- B4Co4Sr (P42/n, #86): r2SCAN total magnetic moment per atom 0.2 μ_B/atom
- CaGeTe2 (R-3m): r2SCAN+rVV10 compression modulus 47 GPa
- CeCl6Cs2 (P-3m1, #164): r2SCAN atomic volume 33 Å³/atom; vs lab value: volume = 32.48 Å³/atom (diffraction)
- Al2S2Se2Zn (C2, #5): r2SCAN+rVV10 crystallographic density Dx 3.66 g/cm3, energy relative to the most stable decomposition products 18 meV/atom, E_coh 4.04 eV atom⁻¹
- Co3FeZr2 (R-3m, #166): r2SCAN crystallographic density Dx 8.05 g/cm3, energy relative to the most stable decomposition products 68 meV/atom, E_coh 5.25 eV atom⁻¹, total DOS at the Fermi energy 0.73 per eV per atom
- SnI2Cl2 (C2/c), (102) surface: r2SCAN+rVV10 specific surface energy 0.1 J m⁻²
- Na3Ni2O6Sb (C2/m, #12): r2SCAN+U atomic volume 11 Å³/atom
- Ag3Cu3P2S8 (P1, #1): r2SCAN compression modulus 71 GPa
- CHf2Tl MAX phase: r2SCAN total magnetic moment per atom 0.0 μ_B/atom
- C2SeTh2 (C2/c, #15): r2SCAN crystallographic density Dx 9.36 g/cm3, energy relative to the most stable decomposition products -97 meV/atom, E_coh 7.04 eV atom⁻¹, total DOS at the Fermi energy 0.31 per eV per atom
- (21-30) hexagonal BaO3Tc surface: r2SCAN specific surface energy 1.3 J m⁻²
- AsGaSe3 (Cmc21, #36): rev-vdW-DF2 atomic volume 23 Å³/atom
- WC-type SeZr (P-6m2, #187): r2SCAN+rVV10 compression modulus 130 GPa
- MgNi2O3 (Immm, #71): r2SCAN site magnetic moment (max.) 1.59 μ_B, magnetization 0.00 T, energetic preference for ferromagnetism over the lowest-lying alternative ordering -118 meV per magnetic atom
- CoO5Zn4 (P3m1, #156): PBEsol+DMFT at 600 K relative spectral weight of the magnetic ions at the poorer edge of that gap 0.00 %
- ilmenite-type AsLiO3: r2SCAN crystallographic density Dx 4.54 g/cm3, energy relative to the most stable decomposition products -39 meV/atom, E_coh 4.31 eV atom⁻¹; vs lab value: AsLiO3 (C2/c): density = 3.66 g/cm³ (single crystal, pycnometry)
- Fe4LiNi15 (P4/mmm, #123): r2SCAN total magnetic moment per atom 1.1 μ_B/atom
- MoO3Sr (Imma, #74): r2SCAN total magnetic moment per atom 0.0 μ_B/atom
- MnNi8Sc3 (R3m, #160): r2SCAN atomic volume 13 Å³/atom
- CoPt3O6 (Cmmm): r2SCAN shear modulus of elasticity 81 GPa, E 216 GPa
- InPd4Si (Pnma, #62): PBEsol shear modulus of elasticity 34 GPa, E 95 GPa
- BaN2Ti (P4/nmm, #129): r2SCAN atomic volume 16 Å³/atom
- (0 0 1) C6H14N4 surface (C2/c, #15): r2SCAN+rVV10 specific surface energy 0.2 J m⁻²
- AuCu3-type Ga3Sc: r2SCAN total magnetic moment per atom 0.0 μ_B/atom